Calculated properties

WTiS2Se2 [P-6m2] / GFN1-xTB (tight binding) / atomic volume: 17.6 Å³/atom
stannite CZGeSe / DFT-LDA / atomic volume: 21.5 Å³/atom [measured: volume 21.73 Å³/atom (diffraction)]
SrGa2As2 [P21/c], -1% biaxial strain in the (001) plane / DFT (PBEsol) / atomic volume: 23.3 Å³/atom
Ba1 O6 Pb1 Sn2 [#123], +1% uniaxial strain along [100] / DFT (PBEsol) / atomic volume: 13.9 Å³/atom
C7 Ta4 Ti2 W1 [#8] / PET-MAD-S 1.6 (machine-learned potential) / atomic volume: 10.7 Å³/atom
WMoTe4 [P-6m2] / rev-vdW-DF2 / atomic volume: 25.7 Å³/atom
cubic perovskite RbMnF3 [Pm-3m] / CHGNet 0.3.0 (machine-learned potential) / atomic volume: 15.9 Å³/atom
ordered FeSn$_{0.5}$Si$_{0.5}$ [#187], at 9 GPa / DFT (PBE) / atomic volume: 14.3 Å³/atom
K2 Li1 O6 Os2 [#148], -0.8% uniaxial strain along [0001] / DFT (PBE) / atomic volume: 14.2 Å³/atom
ordered Mg$_{0.75}$Zn$_{0.25}$Se [#65] / DFT (PBE) / atomic volume: 21.0 Å³/atom
Ag1 F6 Li2 [#65] / SevenNet-0 (machine-learned potential) / atomic volume: 12.0 Å³/atom
NaLiNb2O6 [R3] / PET-OMAD-S (machine-learned potential) / atomic volume: 11.4 Å³/atom
C1 Te1 Ti1 Zn1 [#160] / DFT (PBE) / atomic volume: 19.8 Å³/atom
rock-salt vanadium(III) nitride [#225] / GFN1-xTB (tight binding) / atomic volume: 8.3 Å³/atom [measured: volume 8.82 Å³/atom (293 K, diffraction)]
BePr3PTe4 [P-43m] / DFT (PBEsol) / atomic volume: 32.2 Å³/atom
cadmium silicon diphosphide [#115], at 2 GPa / DFT (PBE) / atomic volume: 21.2 Å³/atom